Within DFT (PBEsol), K2TaNbO6 (space group R3m) is found to have a calculated band gap E_g of 2.06 eV. Experiment gives KTa0.5Nb0.5O3 (alloy) a band gap of 3.6 eV. Pt3CuSi6 (space group R-3m) was studied in SCAN+rVV10, where its calculated band gap E_g equals 0.00 eV. Within TM, Pb3Pd2Hf3 (space group No. 189) is found to have a calculated band gap E_g of 0.00 eV. Within r2SCAN+rVV10, C6H4ClN3 (space group No. 2) is found to have a calculated band gap E_g of 2.98 eV. Within GFN1-xTB (tight binding), ordered W0.75Mo0.25S2 (space group No. 44) (remark: doubtful: it relaxed to a cell whose proportions differ from the given one's by over 8%) is found to have a calculated band gap E_g of 1.42 eV. When W0.75Mo0.25S2 (alloy, P63/mmc) is measured, the band gap is 2.27 eV (1 layer, 300 K, scanning tunnelling spectroscopy). PbNiK2O4 (space group No. 10) (spins antiparallel between neighbouring (001) planes) was studied in HISS, where its calculated band gap E_g equals 3.13 eV. Zn4Cd2MgTe7 (space group No. 160) was studied in r2SCAN meta-GGA, where its calculated band gap E_g equals 1.35 eV. Li3AgY4Se8 (space group P-3m1) was studied in HSE06 hybrid DFT, where its calculated band gap E_g equals 1.94 eV. TiSb (space group No. 198) (using the ZrSb cell parameters) was studied in LDA (VWN), where its calculated band gap E_g equals 0.00 eV. orthorhombic tridymite (SiO2) (space group No. 20) (-1% [100] uniaxial strain) was studied in HSE06 hybrid DFT, where its calculated band gap E_g equals 7.42 eV. Measurements on unstrained SiO2 (amorphous) find a band gap of 8.9 eV (approximate). Within HSE06 hybrid DFT, Cd4Mg4Te3SSe4 (space group No. 1) is found to have a calculated band gap E_g of 0.59 eV. Within r2SCAN meta-GGA, InCu2BaSe3S (space group No. 8) (-3% [010] uniaxial strain) is found to have a calculated band gap E_g of 0.00 eV.